Calculations on Ba1 Hf1 O6 Sn1 Ti1 in F-43m, No. 216 with GGA-PBE yield a mass density of 7.083 g/cm^3, an average nearest-neighbor distance of 2.178 Å, a unit-cell edge length a of 8.155 Å and a ⟨d⟩ from the Sn site to its 12 NNs of 2.884 Å.
With GGA-PBE, we obtain for ordered In0.5Al0.5N in R-3m, No. 166 a mass density of 6.578 g/cm^3, an average nearest-neighbor distance of 2.158 Å, a unit-cell edge length a of 3.103 Å, a unit cell dimension c of 15.42 Å and a ⟨d⟩ from the In site to its 6 NNs of 2.313 Å.
Calculations on Hf1 N3 Ru1 Ti1 in P3m1, No. 156 with GGA-PBE yield a mass density of 9.823 g/cm^3, an average nearest-neighbor distance of 2.163 Å, a unit-cell edge length a of 3.206 Å, a unit cell dimension c of 7.018 Å and a ⟨d⟩ from the Ru site to its 6 NNs of 2.138 Å.
Calculations on C3 Sn5 in P-43m, No. 215 with GGA-PBEsol yield a mass density of 6.522 g/cm^3, an average nearest-neighbor distance of 2.320 Å, a unit-cell edge length a of 5.432 Å and a ⟨d⟩ from the C site to its 4 NNs of 2.279 Å.
Calculations on CdZnSe2 in R3m with GGA-PBE yield a mass density of 5.222 g/cm^3, an average nearest-neighbor distance of 2.536 Å, a unit-cell edge length a of 4.214 Å, a unit cell dimension c of 20.82 Å and a ⟨d⟩ from the Se site to its 4 NNs of 2.591 Å.
With GGA-PBE, we obtain for Al1 Ga3 O9 Ti2 in P-3m1, No. 164 a mass density of 4.293 g/cm^3, an average nearest-neighbor distance of 1.937 Å, a unit-cell edge length a of 5.487 Å, a unit cell dimension c of 7.060 Å and a ⟨d⟩ from the Ga site to its 12 NNs of 2.739 Å.
Calculations on CaNiOS in Pmmm with GGA-PBE yield a mass density of 3.635 g/cm^3, an average nearest-neighbor distance of 2.197 Å, a unit-cell edge length a of 3.790 Å, a lattice constant b of 3.853 Å, a unit cell dimension c of 4.595 Å and a ⟨d⟩ from the Ni site to its 4 NNs of 2.096 Å.
With rev-vdW-DF2, we obtain for ordered W0.25Mo0.75S2 in Pmm2, No. 25 a mass density of 5.622 g/cm^3, an average nearest-neighbor distance of 2.411 Å, a unit-cell edge length a of 3.169 Å, a lattice constant b of 12.37 Å, a unit cell dimension c of 5.489 Å and a ⟨d⟩ from the S site to its 3 NNs of 2.411 Å.
Calculations on In4 S1 Se1 Te4 in C2/m, No. 12 with PBE+D3(BJ) yield a mass density of 6.461 g/cm^3, an average nearest-neighbor distance of 2.879 Å, a unit-cell edge length a of 18.72 Å, a lattice constant b of 4.155 Å, a unit cell dimension c of 7.199 Å and a conventional unit cell angle β of 97.36 degrees.
With GGA-PBEsol, we obtain for Al3 Ni1 in P-6m2, No. 187 a mass density of 4.084 g/cm^3, an average nearest-neighbor distance of 2.538 Å, a unit-cell edge length a of 2.819 Å, a unit cell dimension c of 8.251 Å and a ⟨d⟩ from the Ni site to its 6 NNs of 2.444 Å. When Al3 Ni1 (ε, Pnma) is measured, the density is 3.95 g/cm³.
With r2SCAN meta-GGA, we obtain for CoPdPAs in Pmm2 a mass density of 7.764 g/cm^3, an average nearest-neighbor distance of 2.350 Å, a unit-cell edge length a of 3.448 Å, a lattice constant b of 5.507 Å, a unit cell dimension c of 6.111 Å and a ⟨d⟩ from the Pd site to its 8 NNs of 2.591 Å.
Calculations on cubic Ba2YTaO6 with r2SCAN meta-GGA yield a mass density of 7.020 g/cm^3, an average nearest-neighbor distance of 2.220 Å, a unit-cell edge length a of 8.462 Å and a ⟨d⟩ from the Y site to its 6 NNs of 2.235 Å. Experimentally, it has a = 8.435 Å (diffraction).